According to r2SCAN+D3(BJ), Mo1 S2 Se2 V1 (R3m, rhombohedral) (-1.6% biaxial strain parallel to (0001)) has an electronic density of states near the Fermi level (within about 0.2 eV) of 0.135 states/eV per atom, a spin polarization P close to the Fermi level of -61.12 %, a max. atomic spin moment ms of 0.983 Bohr magnetons, an E_strain of 7.419 meV/atom and a mean in-plane stress (negative in compression) of -3.940 GPa.
According to DFT (PBEsol), Cd1 Pb2 Sn1 Te4 (R3m, rhombohedral) (under uniaxial strain of -1.5% in the [0001] direction) has an E_strain of 0.856 meV/atom and a uniaxial stress (+ tensile, − compressive) of -0.560 GPa.
At the r2SCAN+D3(BJ)-ATM level, C4H6I2N2Zn (Cmcm, orthorhombic) shows a V/N of 17.0 A^3/atom. In experiments on it, the volume is 17.37 Å³/atom (220 K, diffraction).
At the r2SCAN+D3(BJ) level, MgIn2S4 (P63mc) (-1% uniaxial strain along [1-100]) shows a mean transverse strain ε_trans of 0.387 %.
At the hybrid DFT (HSE06) level, YBO2Se (Cmc21) (-1.2% uniaxial strain along [010]) shows a calculated smallest valence-to-conduction band gap at the same k-point of 3.883 eV, an E_strain of 0.667 meV/atom and a uniaxial stress (+ tensile, − compressive) of -0.778 GPa.
At the DFT (r2SCAN) level, Ag3 Al4 Co6 Rh3 (Cm, monoclinic) shows an electronic density of states near the Fermi level (within about 0.4 eV) of 0.541 states/eV per atom, a spin polarization P close to the Fermi level of -43.89 % and a max. atomic spin moment ms of 2.048 Bohr magnetons.
At the DFT (PBEsol) level, Y2Cu2S5 (P42/m) shows an electronic density of states near the Fermi level (within about 0.4 eV) of 0.301 states/eV per atom, an elastic stiffness constant C11 of 109.4 GPa, an elastic stiffness constant C12 of 67.31 GPa, an elastic stiffness constant C13 of 57.77 GPa, an elastic stiffness constant C33 of 165.3 GPa and an elastic stiffness constant C44 of -9.31 GPa.
According to mBEEF, RbMg3CdP3 (Pmm2) has an E_form of -0.66 eV atom⁻¹.
At the hybrid DFT (HSE06) level, Ca1 Se5 Sn4 (R-3m, rhombohedral) shows a V/N of 27.2 A^3/atom.
According to PBEsol+D3, F4 H2 Mg1 (C2/m, monoclinic) (remark: doubtful: it includes the strain energy of another functional's geometry) has an E_form of -2.41 eV atom⁻¹.
According to SOGGA, FeB-type MnB (Pnma) (spins parallel) has a net spin moment of 0.87 μ_B/atom. As measured, MnB (Pnma) has a saturation moment per atom of 0.96 μB.
At the SG4 level, PbHg2STe2 (P3m1) shows a V/N of 32.1 A^3/atom.
At the DFT (r2SCAN) level, N8 Ta5 V3 (Amm2, orthorhombic) shows a mass density of 12.28 g/cc, an avg. NN distance rNN of 2.141 angstrom, an a-axis length of 5.453 angstrom, a lattice parameter b of 5.797 angstrom, a cell length c of 10.01 angstrom and a mean bond length between the V site and its 6 nearest neighbours of 2.148 angstrom.
At the DFT (PBEsol) level, Sc8ZrP6 (R-3) (at 1.5 GPa) shows a V/N of 19.4 A^3/atom.
At the DFT (PBEsol) level, Mn2B3 (Cmcm) (spins ferromagnetic) shows a longitudinal sound velocity vl (polycrystalline) of 9.247 km/s, a transverse sound velocity vt of the polycrystalline aggregate of 5.460 km/s and a Debye temperature from elastic constants of 916.5 K.
According to DFT (PBEsol), Au1 Ga4 Pt3 (P4/mmm, tetragonal) has an electronic density of states near the Fermi level (within about 0.2 eV) of 0.319 states/eV per atom.
According to BEEF-vdW, Cd2 Mg3 S3 Se2 (Imm2, orthorhombic) (-0.8% biaxial strain parallel to (010)) has an electron band mass of 0.20 m0.
At the GW (G0W0 from r2SCAN) level, C22H24S2 (P-1, triclinic) (P = 1.5 GPa) shows a calculated band gap of 4.30 eV.
According to GW (G0W0 from PBE), wurtzite zinc telluride (P6_3mc, hexagonal) has a calculated band gap of 2.28 eV. When ZnTe (P63mc) is measured, the band gap is 2.3 eV (nanostructure, micro-photoluminescence of single nanowires at room temperature).
According to DFT-LDA, Co1 Cr2 (Fd-3m, cubic) (at the lattice parameters of Cr2Ru) has a net spin moment of 0.06 μ_B/atom.
At the hybrid DFT (HSE06) level, As6 Pt4 Sr1 (C2/c, monoclinic) (remark: doubtful) shows a calculated smallest valence-to-conduction band gap at the same k-point of 0.617 eV.
At the PET-OMAD-S (machine-learned potential) level, Al6 As5 In1 P2 (Imm2, orthorhombic) (remark: without LO-TO splitting) shows a top zone-centre optical mode of 431 cm-1.
According to DFT (PBEsol), Pt1 S2 Sn1 Te2 (Imm2, orthorhombic) (under uniaxial strain of -1% in the [010] direction) has an electronic density of states near the Fermi level (within about 0.4 eV) of 0.279 states/eV per atom, an E_strain of 0.345 meV/atom and a uniaxial stress (+ tensile, − compressive) of -0.411 GPa.
According to PET-OMat-S+D3(BJ) (machine-learned potential), joséite-B (Bi4Te2S) (at the lattice parameters of Sb4Te2S) (remark: doubtful: it relaxed to a cell whose proportions differ from the given one's by over 8%) has an elastic stiffness constant C44 of 49.64 GPa and a Poisson's ratio from the Hill-averaged bulk and shear moduli of 0.388.
At the SCAN+rVV10 level, Sb2 Si1 Te4 (R-3m, rhombohedral) (R-3m-type order, 20% pairs of dissimilar atoms) shows a calculated band gap of 0.00 eV.
At the DFT (r2SCAN) level, Ca1 Ge1 Pd3 (Imma, orthorhombic) shows a Debye temperature from elastic constants of 225.5 K.
At the MACE-MPA-0 (machine-learned potential) level, Al5 Co2 Ni1 (R-3m, rhombohedral) (P = 3 GPa) shows a V/N of 13.6 A^3/atom.
According to DFT (r2SCAN), Cd4 S1 Se2 Te1 (P4/mmm, tetragonal) (P = 3 GPa) has a V/N of 22.8 A^3/atom.
At the HSEsol+SOC level, Ta2W3Mo2 (R-3m) shows a calculated band gap of 0.00 eV.
At the DD-RSH-CAM level, Br5 Cs2 O1 Ta1 (I4mm, tetragonal) (at the lattice parameters of Cs2TaOCl5) shows a calculated band gap of 4.19 eV.
At the SevenNet-0 (machine-learned potential) level, Ge4 Ir1 (P3_121, trigonal) shows an E_form of -0.20 eV atom⁻¹.
According to DFT (PBEsol), Al1 C1 Nb2 (P6_3/mmc, hexagonal) (at the lattice parameters of Nb2InC) has an avg. NN distance rNN of 2.394 angstrom and a mean bond length between the Al site and its 12 nearest neighbours of 3.067 angstrom.